Computed values

crystal & symmetry & case & functional & result & measured \\
\hline
Sr2YTaO6 & P21/c & - & r2SCAN+rVV10 & atomic volume 14 Å³ per atom & volume 14.04 Å³/atom (293 K, diffraction) \\
L21 Co$_{2}$MnSn & - & - & r2SCAN & net magnetization 1.3 μB/atom & saturation moment per atom 1.27 μB (saturation magnetisation) \\
NiBe$_{2}$ & No. 70 & - & r2SCAN & lowest principal value of ρ$_{e}$-ph at 300 K from r2SCAN with any correction for spin-orbit interaction 8.24 μΩ-cm & - \\
spinel Cu2GeO4 & I41/amd & - & r2SCAN & formation energy -1.2 eV per atom & - \\
K$_{2}$CuAs & No. 63 & - & HSE06 & calculated energy band gap 1.9 eV & - \\
Al$_{2}$Ti$_{5}$N$_{3}$ & No. 166 & - & r2SCAN & formation energy -1.4 eV per atom & - \\
Ti$_{2}$SnO$_{6}$ & No. 162 & - & r2SCAN & r2SCAN-BTE phonon thermal conductivity at 300 K, maximised over all directions 8.29 W/mK & - \\
ZrSi2-type hafnium disilicide & - & - & r2SCAN+rVV10 & net transport spin polarization along the majority-spin direction 0.00 %; root mean square Fermi velocity 6.71 10⁵ m/s; smallest principal plasma frequency 2.65 eV; resistivity–mean free path product 23.1 10⁻¹⁶ Ω m²; best-axis resistivity scaling figure of merit ρ$_{0}$ × λ 16.7 10⁻¹⁶ Ω m²; resistivity times electron mean free path along the axis where the product is largest 41.2 10⁻¹⁶ Ω m² & - \\
half-Heusler ZrCoBi & - & - & HSE06 & calculated E$_{g}$ (direct) 2.27 eV & - \\
Y$_{3}$Cu$_{2}$Ga & No. 164 & - & r2SCAN & bulk modulus 73 GPa & - \\
Ag$_{2}$SbTe & No. 187 & - & r2SCAN+rVV10 & formation energy 0.1 eV per atom & - \\
Mg$_{2}$VO$_{3}$ & No. 139 & temperature: 300 & r2SCAN & four-phonon contribution to the total scattering rate of heat-carrying phonons at 300 K (BTE, r2SCAN) 7.9 %; cutoff MFP giving half of the total lattice thermal conductivity at 300 K by the BTE with the r2SCAN meta-GGA 32.5 nm & - \\